Simulation summary

A C_N center (next to 1 Hf, 1 Ti and 4 Zr) in TiZrHf₂N₄ (space group P4mm) (1 out of 16) was studied in GGA-PBEsol, where its ΔE_sub equals 1.83 eV.
InAu₄Sr (space group F4̄3m) was studied in BEEF-vdW, where its formation energy from the elements equals -0.41 eV/atom.
A (100) slab of NiPdCo (space group C2/m) (d_slab = 5.3 Å) was studied in r2SCAN meta-GGA, where its surface energy equals 1.86 J/m².
Within GGA-PBEsol, LaAuSi (space group P63/mmc) is found to have a single-crystal elastic constant C33 of 102.8 GPa, a single-crystal elastic constant C44 of 42.85 GPa and a polycrystalline Poisson's ratio ν (Hill average) of 0.307.
Ni substituting for Cr (site 2 of 2) in MnCr2SnO6 (space group R3) (1 in 8) was studied in HSE06 hybrid DFT, where its theoretical largest spacing between adjacent energy levels near the Fermi level equals 2.492 eV, its theoretical energy gap between occupied and unoccupied states equals 0.000 eV, its total spin moment per cell equals 4 μ_B and its max. atomic spin moment m_s equals 4.546 μ_B.
Within r2SCAN meta-GGA, a (100) slab of PtCaGe (space group Imm2) (d_slab = 10.8 Å) is found to have a work function φ of 3.59 eV.
Within MACE-MPA-0 (machine-learned potential), a P_N⁰ center in In₄NP₂As (space group Amm2) (relative to the pure elements, supercell of 32 atoms) is found to have a formation enthalpy of -1.26 eV.
Within r2SCAN meta-GGA, LiNaBa₂Te₂F₂ (space group P4̄m2) is found to have a V/N of 26.3 A^3/atom.
Within r2SCAN+SOC, a Nb_Si center in dizirconium silicide (space group I4/mcm) (1 out of 8) is found to have a ΔE_sub of 3.64 eV.
A sheet of PtSSe (space group Cm) (2 layers) was studied in HISS (remark: doubtful: this k-mesh is coarse for a metal), where its VBM depth below vacuum equals 6.24 eV.
Within GGA-PBEsol, a (100) slab of Cs₄TeHI (space group I4mm) (d_slab = 11.3 Å) is found to have a VBM depth below vacuum of 2.74 eV.
The (110) surface of Ir3InAl2 (space group P4/mmm) (4.2 Å film) was studied in r2SCAN meta-GGA, where its ⟨d_NN⟩ equals 2.597 Å, its film thickness (nucleus to nucleus) equals 2.555 Å and its minimum interatomic distance equals 2.538 Å.
Within r2SCAN meta-GGA, the (100) surface of Mg4Rh3Cu (space group I4/mmm) (8.7 Å film) is found to have a surface energy of 1.53 J/m².
A (010) slab of SnAg₂Se₂Te (space group Cmc2₁) (d_slab = 7.5 Å) was studied in GGA-PBEsol, where its CBM depth below vacuum equals 4.40 eV.
Within r2SCAN meta-GGA, Lu substituting for Mg (6-fold site) in Mg3Nb6O11 (space group P-3m1) (1 in 6) is found to have a unit-cell parameter a of 6.057 Å, a length of lattice vector c of 7.573 Å, a mean distance between the dopant and its 6 nearest neighbours of 2.180 Å and a relative variation of the volume per atom of 1.702 %.
A (100) slab of Ba₄SbTe₂Br (space group I4/mmm) (d_slab = 10.3 Å) was studied in HSE06 hybrid DFT, where its theoretical energy gap equals 1.30 eV.
Within HSE06 hybrid DFT, a (311) slab of magnesium silicide (space group Fm3̄m) (d_slab = 17.2 Å) is found to have a theoretical minimum direct band gap of 0.375 eV. In experiments on bulk Mg2Si (Fm-3m), the smallest direct gap is 2.17 eV (roughly, at 77 K, by reflectivity).
Within r2SCAN+D3(BJ), PdSnSe4 (space group P2/m) is found to have an average interlayer spacing of 5.588 Å.
Within r2SCAN meta-GGA, a (001)-oriented film of Al₁₂Cr (ca. 8 Å thick, outermost aluminum exchanged for gallium) (remark: doubtful) is found to have a DOS within ~0.2 eV of E_F of 0.386 states/eV per atom and a max. atomic spin moment m_s of 2.409 μ_B.
Within r2SCAN meta-GGA, GaSc₃ (space group P6₃/mmc) is found to have a DOS within ~0.2 eV of E_F of 1.618 states/eV per atom.
Within PET-MAD-S 1.6 (machine-learned potential), a (100) slab of Ga₂ZnMgBa (space group I4̄m2) (d_slab = 4.5 Å) is found to have a surface energy of 0.76 J/m².
NiPt7Al4 (space group Pm) was studied in r2SCAN meta-GGA, where its mean Ni–neighbor distance (12 nearest neighbors) equals 2.722 Å and its mean Pt–neighbor distance (12 nearest neighbors) equals 2.762 Å.
Within HSE06 hybrid DFT, a (010) slab of AgLa₂F₈ (space group C2/m) (d_slab = 16.9 Å) (remark: doubtful: it includes the strain energy of another functional's geometry) is found to have a surface energy of 0.36 J/m².
Al₅Ni₄Co₃Ti₂ (space group P4mm) was studied in BEEF-vdW, where its DOS within ~0.4 eV of E_F equals 0.739 states/eV per atom.